foordite Nb2O6Sn by vdW-DF3-opt2 → a-axis length 17.170 Å, b lattice parameter 4.897 Å, lattice parameter c 5.582 Å, unit-cell angle β 91.14 deg; vs experimental value: Nb2O6Sn (C2/c): a = 17.12 Å (film, 20 nm, X-ray diffraction, on the paper's own axes)
AuHf2 (space group I4/mmm) by HSE06 → a-axis length 3.236 Å, lattice parameter c 11.758 Å; vs experimental value: a = 3.231, c = 11.606 Å (X-ray powder diffraction)
Ni31Si12 (space group P321) by HSE06 → a-axis length 6.573 Å, lattice parameter c 12.208 Å; vs experimental value: a = 6.671, c = 12.288 Å (hexagonal, X-ray diffraction)
Br2Mg (space group P-3m1) by PBE → a-axis length 3.883 Å, lattice parameter c 7.268 Å; vs experimental value: a = 3.822, c = 6.269 Å (hexagonal)
Na2O12Se4Zn3 (space group C2/c) by HSE06 → a-axis length 12.547 Å, b lattice parameter 6.725 Å, lattice parameter c 14.734 Å, unit-cell angle β 90.00 deg
PtS (space group P42/mmc) by r²SCAN → a-axis length 3.503 Å, lattice parameter c 6.121 Å; vs experimental value: a = 3.48, c = 6.11 Å (tetragonal, X-ray diffraction)
grossite (Al4CaO7) by vdW-DF2 → a-axis length 12.995 Å, b lattice parameter 9.012 Å, lattice parameter c 5.552 Å, unit-cell angle β 105.13 deg; vs experimental value: a = 12.886, b = 8.883, c = 5.442 Å (295 K, powder X-ray diffraction, on the paper's own axes)
Ruddlesden-Popper Sr2TiO4 (space group I4/mmm) by rVV10 → a-axis length 3.921 Å, lattice parameter c 12.710 Å; vs experimental value: a = 3.88, c = 12.6 Å (K2NiF4 type, X-ray diffraction)
CoCO3 (space group R-3c) by optB88-vdW → a-axis length 4.676 Å, lattice parameter c 14.803 Å; vs experimental value: a = 4.658, c = 14.958 Å (calcite type (cobalticalcite), 299 K, X-ray diffraction)
Cs3Cu2I5 (space group Pnma) by B3LYP → a-axis length 10.753 Å, b lattice parameter 12.004 Å, lattice parameter c 15.304 Å; vs experimental value: a = 10.147, b = 11.675, c = 14.386 Å (diffraction, on the paper's own axes)
AuGa2 (space group Fm-3m) by r2SCANh → a-axis length 6.070 Å; vs experimental value: a = 6.07 Å (fluorite type (C1))
tetragonal C2La by rVV10 → a-axis length 3.975 Å, lattice parameter c 6.610 Å; vs experimental value: a = 3.94, c = 6.572 Å (body-centred tetragonal)